Experimentally, HgIBr (alloy, Cmc21) has a band gap of 2.7 eV (approximate absorption edge from UV-vis diffuse reflectance). We ran HSE06 on mercury(II) bromide iodide (Pmmn) and found that its calculated electronic band gap is 2.00 eV.

When W2Se3S (P-6m2) is calculated with optB86b-vdW, the calculated electronic band gap is 0.69 eV.

We ran r2SCAN on CuRuO2 (R-3m) and found that its calculated electronic band gap is 0.00 eV.

We ran DD-r2SCANH with spin-orbit coupling on Ca2GaSbO6 (P21/c) and found that its calculated electronic band gap is 5.51 eV.

When CuGa3As2Se2 (P-4m2) is calculated with HSE06, the calculated electronic band gap is 0.94 eV.

When CsBiMo2O8 (P-3m1) is calculated with DD-r2SCANH with spin-orbit coupling, the calculated electronic band gap is 5.52 eV.

We ran HSE06 on GaGeTe2 (R3m) and found that its calculated electronic band gap is 0.20 eV.

When LaNbO4 (monoclinic fergusonite, C2/c) is measured, the band gap is 4.35 eV (powder, UV-vis diffuse reflectance). When lanthanum niobate (I41/a) is calculated with HSE06, the calculated electronic band gap is 5.78 eV.

We ran r2SCAN on Li2HPO4 (Pnma) and found that its calculated electronic band gap is 5.96 eV.

We ran HSE06 on Pb2SnCl6 (P-62m) and found that its calculated electronic band gap is 3.00 eV.

We ran HSE06 on Y6TeO12 (R-3) and found that its calculated electronic band gap is 4.75 eV.

When LaReSi (P4/nmm) is calculated with r2SCAN, the calculated electronic band gap is 0.00 eV.

We ran HSE06 on K3Cu2AuAs2 (C2/m) and found that its calculated electronic band gap is 1.71 eV.

We ran r2SCAN on CuIn2S3Cl (R-3m) and found that its calculated electronic band gap is 0.65 eV.

When strontium hydroxide (P-3m1) is calculated with HSE06, the calculated electronic band gap is 5.63 eV.

When K4AgPbBi2 (Pma2) is calculated with r2SCAN+rVV10, the calculated electronic band gap is 0.00 eV.

We ran HSE06 on Zn2BeI6 (C222) and found that its calculated electronic band gap is 3.73 eV.

We ran r2SCAN on L12 TiPt3 and found that its calculated electronic band gap is 0.00 eV.

We ran HSE06 on Bi3O2SCl3 (P4mm) and found that its calculated electronic band gap is 1.52 eV.

We ran HSE06 on CsLi4BrCl4 (Amm2) and found that its calculated electronic band gap is 5.90 eV.

When K2LuScS4 (R-3m) is calculated with HSE06, the calculated electronic band gap is 3.02 eV.

We ran HSE06 on YInSb2O8 (P2/c) and found that its calculated electronic band gap is 3.63 eV.

We ran GW (G₀W₀@r2SCAN) on vacancy-ordered double perovskite rubidium hafnium chloride (start: r²SCAN) and found that its calculated electronic band gap is 7.07 eV.

We ran PBEsol on LiCoTaSe4 (R3m) and found that its calculated electronic band gap is 0.00 eV.